Q: What does PBE+D3(BJ) give for ClTeY [P6_3mc, #186]?
A: The hole eff. mass (directional harmonic avg.) is 0.834 m_0, the polycrystalline shear modulus in the Voigt-Reuss-Hill approximation is 11.55 GPa, the isotropic Young's modulus in the Voigt–Reuss–Hill (VRH) scheme is 29.37 GPa, the c11 is 63.73 GPa and the c12 is 20.66 GPa.

Task: estimate the LDA result for Sc2YAl2N5 [R-3m] (remark: doubtful: the gap is so narrow that the bands may be inverted).
Answer: hole eff. mass (directional harmonic avg.) 0.447 m_0

Q: What does PBE give for ordered BaZr0.5Ti0.5O3 [P4/mmm, #123] (ε_biax = +1% in the (001) plane) (remark: doubtful)?
A: The hole eff. mass (directional harmonic avg.) is 1.329 m_0.

Task: estimate the PBE result for ordered Ba0.5Sr0.5TiO3 [Cm, #8] (ε_biax = -3% in the (001) plane) (remark: doubtful).
Answer: hole eff. mass (directional harmonic avg.) 1.450 m_0

Q: What does PBE give for ordered AlP0.25As0.5Sb0.25 [Amm2, #38]?
A: The hole eff. mass (directional harmonic avg.) is 0.250 m_0.

Task: estimate the PBE result for AgCd2AlS4 [Pmn21].
Answer: hole eff. mass (directional harmonic avg.) 0.590 m_0

Q: What does PBEsol give for Bi2ClLuO4 [P4/mmm, #123] (remark: doubtful)?
A: The hole eff. mass (directional harmonic avg.) is 0.854 m_0.

Q: What does r2SCAN give for ordered GaTe0.5Se0.5 [R3m, #160]?
A: The hole eff. mass (directional harmonic avg.) is 0.216 m_0.

As measured, GaP (F-43m) has a hole mass of 0.67 m_e (sphalerite).
Task: estimate the PW91 result for zinc-blende gallium phosphide.
Answer: hole eff. mass (directional harmonic avg.) 0.210 m_0

Q: What does PBE+U give for CrGaO3 [R3c, #161]?
A: The hole eff. mass (directional harmonic avg.) is 2.166 m_0 and the largest atomic spin magnetic moment is 3.012 Bohr magnetons.

Q: What does mBJ give for AlGa2N4Y [I-4, #82] (-0.8% uniaxial strain parallel to [001])?
A: The hole eff. mass (directional harmonic avg.) is 1.937 m_0.

Task: estimate the r2SCAN result for ordered CdSe0.25Te0.75 [I-42m, #121] (keeping the Hg4SeTe3 lattice).
Answer: hole eff. mass (directional harmonic avg.) 0.208 m_0

Task: estimate the PBEsol result for O12Pb2SnSr2Ti2Zr [I4mm, #107] (ε_biax = -2% in the (110) plane) (remark: doubtful).
Answer: hole eff. mass (directional harmonic avg.) 1.551 m_0

Task: estimate the PBE+D3(BJ) result for SSeZr [P3m1, #156] (keeping the SnSeS lattice).
Answer: hole eff. mass (directional harmonic avg.) 0.623 m_0

Task: estimate the PBEsol result for ordered GaAs0.6Sb0.4 [Cm, #8] ((001) plane strained biaxially by -3.6%, remaining dimensions unchanged).
Answer: hole eff. mass (directional harmonic avg.) 0.072 m_0, total energy per atom referenced to zero strain 32.83 meV atom⁻¹ and mean biaxial stress (tension positive) -6.204 GPa

Q: What does rev-vdW-DF2 give for ordered Mo0.75W0.25S2 [Imm2, #44] (remark: doubtful: two programs disagree under rev-vdW-DF2)?
A: The hole eff. mass (directional harmonic avg.) is 0.756 m_0.

Q: What does PBEsol give for GeIn2O7Si [Cm, #8] (+1.6% uniaxial strain parallel to [001]) (remark: doubtful)?
A: The hole eff. mass (directional harmonic avg.) is 2.352 m_0.

Task: estimate the PBEsol result for weberite-type O7TaY3 [C222_1, #20] ((001) plane strained biaxially by +3%, remaining dimensions unchanged).
Answer: hole eff. mass (directional harmonic avg.) 1.832 m_0 and mean biaxial stress (tension positive) 8.420 GPa

Q: What does rev-vdW-DF2 give for ordered W0.75Mo0.25Se2 [P-6m2, #187] (+3% axial strain along [11-20] at fixed cross-section)?
A: The hole eff. mass (directional harmonic avg.) is 0.896 m_0, the total energy per atom referenced to zero strain is 9.727 meV atom⁻¹ and the uniaxial stress σ (positive in tension) is 4.970 GPa.

Task: estimate the PBEsol result for ScInAlN3 [Cm] (remark: doubtful).
Answer: hole eff. mass (directional harmonic avg.) 1.234 m_0

Q: What does optB88-vdW give for AsMgO6V [Cm, #8] (pressure: 1.5 GPa)?
A: The hole eff. mass (directional harmonic avg.) is 2.100 m_0.

Q: What does PBEsol give for lutetium niobate [P2_1, #4] (remark: doubtful)?
A: The hole eff. mass (directional harmonic avg.) is 2.056 m_0.

Q: What does LDA give for Cd4PbSeTe4 [R3m, #160]?
A: The hole eff. mass (directional harmonic avg.) is 0.312 m_0.

In experiments on unstrained CuAlO2 (delafossite 3R, R-3m), the hole mass is 0.9 m_e (single crystal, in the basal plane, 300 K, ARPES).
Task: estimate the WC result for 3R-copper aluminum oxide (ε_biax = +0.8% in the (0001) plane) (remark: doubtful).
Answer: hole eff. mass (directional harmonic avg.) 1.691 m_0